Computed values

antiperovskite CdNi3N | GGA-PBEsol | atomic volume 11.0 Å³ per atom; vs measured: volume = 11.40 Å³/atom (diffraction)
barium (Ba) in Im-3m, at 3 GPa | revTPSS | atomic volume 48.2 Å³ per atom; vs measured: Ba (Im-3m) at ambient pressure: volume = 63.44 Å³/atom (300 K, diffraction)
L12 Pd3Ti in Pm-3m, -0.8% uniaxial strain along [001] | DFT-LDA | atomic volume 14.1 Å³ per atom; vs measured: unstrained Pd3Ti (Pm-3m): volume = 13.94 Å³/atom (diffraction)
PtRhRu2 in I4/mmm | GGA-PBE | atomic volume 14.3 Å³ per atom
beryllium telluride (BeTe) in F-43m | PET-OMAD-S (machine-learned potential) | atomic volume 22.1 Å³ per atom
β-PbO2 in P42/mnm, at 1.5 GPa | WC | atomic volume 14.6 Å³ per atom; vs measured: PbO2 (P42/mnm) at ambient pressure: volume = 13.88 Å³/atom (diffraction)
Ba3SrCl8 in Pm-3m | PET-OMAD-S (machine-learned potential) | atomic volume 30.7 Å³ per atom
chalcopyrite copper aluminum disulfide in I-42d | GGA-PBEsol | atomic volume 18.1 Å³ per atom; vs measured: volume = 18.57 Å³/atom (diffraction)